compound & symmetry & system & functional & result & experimental value \\
\hline
Sn2BiNbO6 & #38 & - & GGA-PBEsol & lowest zone-center optical phonon frequency (negative if imaginary) 55.87 cm⁻¹; average electronic part of the relative permittivity 6.059; zero-frequency electronic refractive index (directional average) 2.462 & - \\
Cr2AlNbSe6 & R3 & - & PET-OMat-S (machine-learned potential) & lowest zone-center optical phonon frequency (negative if imaginary) 107.0 cm⁻¹ & - \\
Li4SbTaO6 & #5 & - & MACE-MPA-0 (machine-learned potential) & lowest zone-center optical phonon frequency (negative if imaginary) -113.7 cm⁻¹ & - \\
SrSi2 & P-3m1 & - & GGA-PBE & lowest zone-center optical phonon frequency (negative if imaginary) 146.4 cm⁻¹ & - \\
TaN & P63/mmc & - & optB88-vdW & lowest zone-center optical phonon frequency (negative if imaginary) 142.5 cm⁻¹ & - \\
Pt2Ni2GeSi3 & #6 & - & PET-OMat-S (machine-learned potential) & lowest zone-center optical phonon frequency (negative if imaginary) 62.82 cm⁻¹ & - \\
graphane (CH) & #164 & +1.5% shear, axes [11-20] and [1-100] & PBE+D3(BJ) & lowest zone-center optical phonon frequency (negative if imaginary) 1123 cm⁻¹; average electronic part of the relative permittivity 3.498 & - \\
MgSiAs2 & #166 & under biaxial strain of +3% in the (0001) plane, other dimensions fixed & MACE-MPA-0 (machine-learned potential) & lowest zone-center optical phonon frequency (negative if imaginary) 105.9 cm⁻¹ & - \\
Al4TeSeS2 & #156 & - & PBEsol+D3(BJ)+SOC & lowest zone-center optical phonon frequency (negative if imaginary) 29.06 cm⁻¹ & - \\
ZnAl2Se4 & - & nanosheet, with the lattice vectors of ZnAl2S4 & GGA-PBEsol & lowest zone-center optical phonon frequency (negative if imaginary) 27.41 cm⁻¹ & - \\
ScInN2 & #156 & - & GGA-PBEsol & lowest zone-center optical phonon frequency (negative if imaginary) 121.8 cm⁻¹; average electronic part of the relative permittivity 6.943; zero-frequency electronic refractive index (directional average) 2.635 & - \\
MgZnO2 & R-3m & - & PBE+U+D3(BJ)-ATM & lowest zone-center optical phonon frequency (negative if imaginary) 164.7 cm⁻¹; average electronic part of the relative permittivity 4.025 & - \\
Al4P3As & #115 & - & SevenNet-l3i5 (machine-learned potential) & lowest zone-center optical phonon frequency (negative if imaginary) 96.20 cm⁻¹ & - \\
AlBN2 & #160 & ε_[0001] = +1%, uniaxial & GGA-PBEsol & lowest zone-center optical phonon frequency (negative if imaginary) 301.1 cm⁻¹; average electronic part of the relative permittivity 4.911; zero-frequency electronic refractive index (directional average) 2.216; optical anisotropy Δn (n_e − n_o) 0.003 & - \\
KLiTa2O6 & #155 & - & SevenNet-l3i5 (machine-learned potential) & lowest zone-center optical phonon frequency (negative if imaginary) -151.6 cm⁻¹ & - \\
stibiocolumbite (SbNbO4) & - & under biaxial strain of +1% in the (001) plane, other dimensions fixed & r²SCAN & lowest zone-center optical phonon frequency (negative if imaginary) 37.04 cm⁻¹; average electronic part of the relative permittivity 5.489; zero-frequency electronic refractive index (directional average) 2.343 & unstrained SbNbO4 (stibiocolumbite, Pna21): refractive index = 2.3977 (single crystal, at 589 nm, least principal value) \\
K3Sb & #194 & (0001) in-plane biaxial strain of -1% & SevenNet-l3i5 (machine-learned potential) & lowest zone-center optical phonon frequency (negative if imaginary) 31.06 cm⁻¹ & - \\
OsGe & #198 & - & DFT-LDA & lowest zone-center optical phonon frequency (negative if imaginary) 95.20 cm⁻¹ & - \\
Ta2Cl & C2/m & - & SevenNet-l3i5 (machine-learned potential) & lowest zone-center optical phonon frequency (negative if imaginary) -95.82 cm⁻¹ & - \\
TiMo3Te8 & #187 & - & rVV10 & lowest zone-center optical phonon frequency (negative if imaginary) 14.90 cm⁻¹ & - \\
Ca2CdZnSe4 & P4/mmm & - & SevenNet-l3i5 (machine-learned potential) & lowest zone-center optical phonon frequency (negative if imaginary) -124.2 cm⁻¹ & - \\
BiSb & #160 & - & PET-OMAD-S (machine-learned potential) & lowest zone-center optical phonon frequency (negative if imaginary) 81.41 cm⁻¹ & - \\
Cs2SiF6 & #225 & - & r²SCAN & lowest zone-center optical phonon frequency (negative if imaginary) 65.85 cm⁻¹; average electronic part of the relative permittivity 1.967; zero-frequency electronic refractive index (directional average) 1.403; optical anisotropy Δn (n_e − n_o) 0.000 & refractive index = 1.38 (at 589.3 nm) \\
wurtzite InN & #186 & (0001) in-plane biaxial strain of +1.5% & GGA-PBEsol & lowest zone-center optical phonon frequency (negative if imaginary) 86.96 cm⁻¹ & - \\
TiAg3 & #221 & - & MACE-MPA-0 (machine-learned potential) & lowest zone-center optical phonon frequency (negative if imaginary) 86.85 cm⁻¹ & - \\
CaAl2HfO6 & R32 & - & MACE-MPA-0+D3(BJ) (machine-learned potential) & lowest zone-center optical phonon frequency (negative if imaginary) -211.3 cm⁻¹ & - \\
LiBiZr2O6 & #146 & - & MACE-MPA-0 (machine-learned potential) & lowest zone-center optical phonon frequency (negative if imaginary) 101.8 cm⁻¹ & - \\
Ta2Rh & #140 & - & BLYP & lowest zone-center optical phonon frequency (negative if imaginary) 74.90 cm⁻¹ & - \\
IrCu2Ni & #156 & - & MACE-MPA-0 (machine-learned potential) & lowest zone-center optical phonon frequency (negative if imaginary) 34.74 cm⁻¹ & - \\
fluorite-type NiSi2 & - & (001) in-plane biaxial strain of -1.2% & GGA-PBE & lowest zone-center optical phonon frequency (negative if imaginary) 300.6 cm⁻¹ & - \\
Sb2FeNiS2 & #6 & - & PET-OMat-S (machine-learned potential) & lowest zone-center optical phonon frequency (negative if imaginary) 62.93 cm⁻¹ & - \\
HfSn3O8 & P-42m & - & r²SCAN & lowest zone-center optical phonon frequency (negative if imaginary) -166.5 cm⁻¹; average electronic part of the relative permittivity 4.676; zero-frequency electronic refractive index (directional average) 2.163 & - \\